1. ZnO (zinc monoxide), -1.5% biaxial strain in the (0001) plane: WC (remark: without LO-TO splitting) top zone-centre optical mode 563 1/cm [measured: unstrained ZnO (P63mc): highest zone-centre phonon 551.7 cm⁻¹ (single crystal, 10 K, inelastic neutron scattering)]
2. MoCrS4 (space group P-6m2), +2.4% biaxial strain in the (0001) plane, other dimensions held: LDA (remark: without LO-TO splitting) top zone-centre optical mode 488 1/cm
3. Bi2OSCl2 (space group P-4m2): PBEsol (remark: without LO-TO splitting) top zone-centre optical mode 362 1/cm
4. ordered W0.5Mo0.5Se3 (space group Amm2): PBEsol (remark: without LO-TO splitting) top zone-centre optical mode 292 1/cm
5. rutile zinc(II) fluoride (space group P42/mnm): PBE (remark: without LO-TO splitting) top zone-centre optical mode 483 1/cm [measured: highest zone-centre phonon 522 cm⁻¹ (rutile, single crystal, B2g, Raman)]
6. TiSi (titanium monosilicide) (space group Cmmm), +1.2% biaxial strain in the (100) plane: PET-OMAD-S (machine-learned potential) (remark: without LO-TO splitting) top zone-centre optical mode 358 1/cm
7. wurtzite BeO (space group P63mc), +3.6% biaxial strain in the (0001) plane: PBE (remark: without LO-TO splitting) top zone-centre optical mode 822 1/cm [measured: unstrained BeO (bromellite, P63mc): highest zone-centre phonon 1097 cm⁻¹ (Raman)]
8. MgZnSe2 (space group R-3m), at 0.5 GPa: PBE (remark: without LO-TO splitting) top zone-centre optical mode 262 1/cm
9. ZnSc2TiO6 (space group R3): MACE-MPA-0 (machine-learned potential) (remark: without LO-TO splitting) top zone-centre optical mode 651 1/cm
10. Na2GeSnO4 (space group P-6m2): MACE-MPA-0 (machine-learned potential) (remark: without LO-TO splitting) top zone-centre optical mode 545 1/cm
11. ordered ZnSe0.5Te0.5 (space group P3m1), +3% uniaxial strain along [0001]: PBE+D3(BJ) (remark: without LO-TO splitting) top zone-centre optical mode 202 1/cm
12. AlN (aluminium nitride), +2% biaxial strain in the (0001) plane, other dimensions held: PBEsol (remark: without LO-TO splitting) top zone-centre optical mode 689 1/cm [measured: AlN (F-43m): highest zone-centre phonon 646 cm⁻¹ (film, infrared spectroscopic ellipsometry)]